Simulation summary

| Compound | Space group | Case | Theory | Remark | Result | measured |
|---|---|---|---|---|---|---|
| CdHg2SeTe2 | P3m1 | neutral Te interstitial, 24-atom cell, from the pure elements | DFT (PBEsol) | - | E$_{form}$ 1.2 eV | - |
| iridium cobalt silicide (IrCoSi$_2$) | No. 4 | (001) surface plane, 9.2 Å film | SevenNet-l3i5 (machine-learned potential) | - | surface energy σ 1.2 J/m^2 | - |
| θ-Al$_2$O$_3$(100) | No. 12 | 5.8 Å film | PBE+D4 | - | ionization potential 7.0 eV | - |
| CaC2 | Cmcm | - | rSCAN | doubtful: it includes the strain energy of another functional's geometry | enthalpy of formation -0.1 eV/atom | CaC2 (C11, I4/mmm): formation enthalpy = -59.8 kJ/mol, or -0.207 eV/atom (298 K) |
| indium gallium antimonide (In$_2$GaSb$_3$) | No. 44 | (010) surface plane, 20.7 Å film | PW91 | - | ionization potential 4.3 eV | - |
| InSbSeTe$_2$ | No. 160 | 2D sheet, 3 layers | PBE+D3(BJ) | doubtful: the gap is so narrow that the bands may be inverted | directional harmonic mean hole mass ⟨1/m$_h$*⟩⁻¹ 0.735 m_0 | - |
| cuprite (Cu$_2$O) | - | - | DFT (PBE) | doubtful: it includes the strain energy of another functional's geometry | enthalpy of formation -0.3 eV/atom | formation enthalpy = -168.6 kJ/mol (cubic) |
| ZnHgSTe(11-20) | No. 160 | 4.3 Å film | DFT (PBE) | - | ionization potential 5.6 eV | - |
| intermetallic CoTi | No. 221 | - | EAM (force field) | - | polycrystalline longitudinal elastic wave velocity v$_l$ 5.199 km s⁻¹; polycrystalline shear wave velocity 2.190 km s⁻¹; elastic Debye temperature θ$_D$ 304.6 K | Debye temperature = 400 K (from elastic constants, quoted from Siethoff) |
| Ga$_2$SeS | No. 187 | neutral vacant Ga site ($\mathrm{Va_{Ga}}$) (next to 1 Ga and 3 S), 32-atom cell, from the pure elements | PBE+D3(BJ) | - | E$_{form}$ 3.2 eV | - |
| hafnium zirconium oxide (HfZrO$_4$) | No. 119 | - | HSE06@PBE | - | calculated bandgap energy 6.0 eV | - |
| Sb$_2$SeTe$_2$ | - | neutral vacant Sb site ($\mathrm{Va_{Sb}}$) (next to 6 Te) in a sheet, 35-atom cell | DFT (PBEsol) | doubtful | E$_{vac}$ − E$_F$ 5.4 eV | - |
| 2H-AlP(11-20) | - | 9.7 Å film | DFT-LDA | - | EA 4.2 eV | - |
| tetragonal MgF$_2$(110) | - | 9.8 Å film | PBE0 | - | EA 1.9 eV | - |
| potassium aluminum fluoride (KAlF$_4$) | - | film, in (100) orientation,, about 7 Å thick (on the ordered crystal's own axes), with Cl for the outermost F | HSEsol | - | calculated bandgap energy 6.5 eV | - |
| AlInPAs | No. 6 | - | PW91 | doubtful: it includes the strain energy of another functional's geometry | enthalpy of formation -0.4 eV/atom | - |
| tungsten molybdenum oxide (WMoO$_6$) | No. 99 | neutral vacant O site ($\mathrm{Va_{O}}$) (next to 1 W), 32-atom cell, from the pure elements | r2SCAN meta-GGA | doubtful: it includes the strain energy of another functional's geometry | E$_{form}$ 3.6 eV | - |
| Ti$_3$CN$_2$ | No. 2 | substitutional As impurity at the N site ($\mathrm{As_{N}}$) (site 3 of 3), 1 in 12 | r2SCAN meta-GGA | - | density of electronic states g(E) within roughly 0.4 eV on either side of the Fermi level 0.348 states/eV per atom | - |
| CuMg | Pm-3m | - | r2SCAN meta-GGA | - | density of electronic states g(E) within roughly 0.4 eV on either side of the Fermi level 0.276 states/eV per atom | - |
| InGaTe2 | R-3m | (11-20) surface, 6.4 Å film | DFT (PBE) | - | density of electronic states g(E) within roughly 0.2 eV on either side of the Fermi level 0.274 states/eV per atom | - |
| CsICl$_2$ | No. 166 | substitutional S impurity at the I site ($\mathrm{S_{I}}$), 1 in 8 | PBE0 | - | calculated energy gap between occupied and unoccupied states 2.215 eV; net μ$_{spin}$ per cell 1 Bohr magnetons; maximum atom-resolved spin moment 0.484 Bohr magnetons | - |
| Ga$_3$Al$_2$AsSb$_4$(010) | No. 8 | 8.6 Å film | rev-vdW-DF2 | - | EA 4.0 eV | - |
| intermetallic MnVBi$_2$(11-20) | No. 164 | 4.2 Å film | DFT (PBE) | - | avg. NN distance r$_{NN}$ 2.809 Å; slab thickness between the outermost nuclei 3.045 Å; closest atom–atom distance 2.808 Å | - |
| In5AlP4As2 | Cm | - | PBE+D3(BJ) | - | calculated max. energy gap near E$_F$ 0.464 eV; calculated energy gap between occupied and unoccupied states 0.464 eV | - |